Computed values

| Formula | Space group | System | Method | Remark | Result | lab value |
|---|---|---|---|---|---|---|
| BaAl₂Si₂O₈ | P2₁/c, No. 14 | - | DFT-HSE06 | - | theoretical band gap 6.70 eV | - |
| WCo6Pt | Amm2 | - | DFT-r2SCAN | - | shear modulus μ 81 GPa; Young's modulus of elasticity 216 GPa | - |
| V9SiO25 | P-1 | - | r²SCAN+U | - | bulk modulus K 66 GPa | - |
| Ta₂Se | P4/nmm, No. 129 | scheme: MBD-FI, parts: layers | HSE06 without dispersion (on r²SCAN+D4's structures) | - | HSE06 exfoliation energy without dispersion correction 1.7 meV Å⁻² | - |
| Nb₇Ir₂₂Zn₇ (001) surface | C2/m, No. 12 | - | DFT-r2SCAN | - | Ead of H using r²SCAN 0.10 eV | - |
| chalcopyrite BeSnAs₂ | - | - | QSGW with the vertex | - | fundamental gap from vertex-corrected quasiparticle self-consistent GW 1.58 eV; Eg^dir (QSGW + vertex) 1.85 eV | - |
| weberite-type La3TaO7 | Cmcm | (011) surface, against: InP | band alignment (HSE06, as a correction to r²SCAN+rVV10) | - | ΔEc relative to InP (HSE06, most stable surface) 2.74 eV; HSE06 hole injection barrier from InP at the lowest-energy surface 1.05 eV; lower of the HSE06 electron and hole injection barriers from InP 1.05 eV | - |
| CaCdHf₂O₆ | P2₁/m, No. 11 | - | DFT-r2SCAN | - | shear modulus μ 94 GPa; Young's modulus of elasticity 240 GPa | - |
| SrZnO₂ | I-42d, No. 122 | - | DFT-HSE06 | - | theoretical minimum direct band gap 3.59 eV; calculated density 5.30 g/cc; E_hull (compound itself excluded from the hull) 88 meV atom⁻¹ | SrZnO2 (Pnma): band gap 3.95 eV (nanostructure, optical absorption edge) |
| Mg₃Ni₂ | P4₂/mnm, No. 136 | - | DFT-r2SCAN | - | net magnetic moment μ 0.00 μB/atom | - |
| L12 CoNi₃ (111) surface | Pm-3m, No. 221 | - | DFT-r2SCAN | on (111), with the saddle 0.44 eV below the gas | ΔE‡_diss from H₂S(g) (r²SCAN) 0.00 eV | - |
| LiAlGeSiN₄ | I-4, No. 82 | - | DFT-r2SCAN | - | average volume per atom 10.1 A^3/atom | - |
| LiBaTeF (102) surface | P4/nmm, No. 129 | - | DFT-r2SCAN | - | γ_surf 0.40 J m-2 | - |
| Mg₂Hf₃O₈ | P6₃mc, No. 186 | - | DFT-HSE06 | - | E_f -3.26 eV per atom | - |
| MgNb2Ir2Zn3 | I-42d | (112) surface | DFT-r2SCAN | may be polar | γ_surf 1.97 J m-2 | - |
| CsSn₂Br₅ (110) surface | I4/mcm, No. 140 | - | r²SCAN+rVV10 | - | γ_surf 0.21 J m-2 | - |
| HfGe₂O₆ | P-31m, No. 162 | - | DFT-HSE06 | - | theoretical minimum direct band gap 6.02 eV | - |
| Sr4Te3 | R-3m | - | DFT-r2SCAN | - | E_f -1.69 eV per atom | - |
| SrSnTe₂ | Pm, No. 6 | - | DFT-r2SCAN | - | net magnetic moment μ 0.00 μB/atom | - |
| Ca₅Ni₆Rh₆Ga₇ | R-3m, No. 166 | - | DFT-r2SCAN | - | theoretical band gap 0.00 eV | - |
| Mg13Hg4Al12 | I-43m | (310) surface | DFT-r2SCAN | - | γ_surf 0.71 J m-2 | - |
| HfVO₃ | R-3, No. 148 | - | DFT-HSE06 | - | E_f -3.11 eV per atom | - |
| BeSiB₂ | I4₁/amd, No. 141 | - | DFT-r2SCAN | - | shear modulus μ 160 GPa; Young's modulus of elasticity 366 GPa | - |
| Ti₅Re₃OsPd (103) surface | P4/mmm, No. 123 | - | DFT-r2SCAN | - | γ_surf 2.91 J m-2 | - |